Simulation summary

Measurements on unstrained ZnS (P63mc) find a volume of 19.81 Å³/atom (diffraction). We ran Stillinger-Weber (force field) on wurtzite zinc(II) sulfide (space group #186) (uniaxial strain ∥ [0001]: -3%) and found that its atomic volume is 20 Å³/atom. Measurements on CdS (greenockite, P63mc) at ambient pressure find a band gap of 2.4 eV. When greenockite (cadmium(II) sulfide) (at 1.5 gigapascals) is calculated with LDA, the calculated band-gap energy is 1.1 eV. We ran PET-MAD-S 1.6 (machine-learned potential) on Al2BAs3 (space group #119) (-1.5% (110) biaxial strain) and found that its atomic volume is 19 Å³/atom. We ran PBEsol on Na2In2SeS3 (space group Cm) and found that its static dielectric constant κ is 15.